Computed values

When LiSi₂As₃ [Cc, monoclinic] is calculated with r²SCAN, the net moment is 0.00 μB/atom.
We ran r²SCAN on LaCoGe [P4/nmm, tetragonal] and found that its volume is 21.2 Å³/atom. When it is measured, the volume is 20.60 Å³/atom (diffraction).
We ran r2SCAN+U on Sr₇Ni₅Ga₂O₂₀ [C2, monoclinic] and found that its net moment is 0.00 μB/atom.
We ran HSE06, with the vacuum from r2SCAN+rVV10 on the CuSiBS₄(102) surface [I4̄, tetragonal] and found that its ionisation energy by HSE06 is 6.29 eV and its electron affinity by HSE06 at the most stable face is 3.99 eV.
When NiPdAl2 [Fm-3m] is calculated with GGA-PBE, the density is 6.78 g/cm³, the energy above competing phases is 57 meV/atom, the cohesive energy is 4.56 eV/atom and the states at Fermi level is 0.38 per eV per atom.
We ran r2SCAN+rVV10 on the CsAu₄InS₄(201) surface [P4₂/nmc, tetragonal] and found that its surface energy is 0.48 J/m2.
When CuBeBr₃ [Pmna, orthorhombic] is calculated with HSE, the theoretical least direct gap is 3.53 eV.
When Pd₂Pb₂Ge [Cm, monoclinic] is calculated with r²SCAN, the net moment is 0.00 μB/atom.
We ran PBEsol on Si: silicon with 1 B added and 3 Si removed, in charge state −2, structure b1f721 and found that its energy from the start is 0.11 eV.
We ran r2SCAN+rVV10 on the (110) surface of PdPb2 [I4/mcm] (another cut) and found that its surface energy is 0.69 J/m2.
We ran r²SCAN on Bi₂WO₆ (bismuth tungsten oxide) [Aea2, orthorhombic] and found that its net moment is 0.00 μB/atom.
When LaZrSb [P4/nmm] is calculated with GGA-PBE, the volume is 28.3 Å³/atom.
We ran HSE06+D3 on CuBe₂GaSe₄ [I4̄2m, tetragonal] and found that its theoretical band gap is 2.74 eV.
When Na₂ZrO₃ (sodium zirconium oxide) [C2/m, monoclinic] is calculated with a hybrid's calculation of manganese's light (HSE06 ΔSCF on r2SCAN+U's structure, scaled to measurement), the energy of Mn⁴⁺'s ²E line is 1.89 eV.
We ran LDA on Sr2Al2O5 [Ima2] (compare: mixture) and found that its volume in LDA is 11.94 Å³ per atom and its formation energy in LDA is -3.319 eV per atom.
When CuThNTe [P4/nmm, tetragonal] is calculated with HSE, the theoretical least direct gap is 1.82 eV.
We ran vdW-DF3-opt2 on Th₃N₂S₂F₂ [I4mm, tetragonal] and found that its density is 8.60 g/cm³ and its energy above competing phases is 52 meV/atom.
When the La₂Ru₅B₄(010) surface [Fmmm, orthorhombic] is calculated with RPBE, the barrier to splitting gaseous N2 in RPBE is 1.71 eV, the barrier to splitting adsorbed N2 in RPBE is 2.08 eV, the adsorption energy of whole N2 in RPBE is -1.13 eV and the energy of N2's fragments side by side in RPBE is -0.33 eV.
We ran r²SCAN on BaPb₃ZnF₁₀ [Cm, monoclinic] and found that its theoretical band gap is 4.37 eV.
When ThCdAsN [R3̄m, rhombohedral] is calculated with HSE06+D3, the energy of formation is -1.18 eV/atom.
We ran r2SCAN on titanium-doped MoS₂ containing 20 mol% WS₂, with a dopant concentration of 10^17.5 cm⁻³, grown at 1025 °C and anion share 0.7 (remark: in holes, at the solubility limit) and found that its log10 of the doping limit per cm³ is 18.10.
When Ca2ScNbSb2 [P-4m2] is calculated with r2SCAN+rVV10, the density is 5.04 g/cm³, the energy above competing phases is 155 meV/atom, the cohesive energy is 4.30 eV/atom and the states at Fermi level is 0.28 per eV per atom.
We ran PET-OMat corrected by r2SCAN, by classical dynamics on Na₃Er₂Cl₉ [R32, rhombohedral] (element: Na, temperature: 600, vacancies: 2) (remark: the mean slope of a curved Arrhenius plot) and found that its activation energy of Na's diffusion with 2% of its sites empty, in dynamics under a potential corrected by DFT is 0.99 eV.
We ran r²SCAN on NaTl₂YCl₆ [I4/m, tetragonal] and found that its density is 4.24 g/cm³, its energy above competing phases is 9 meV/atom and its cohesive energy is 3.68 eV/atom.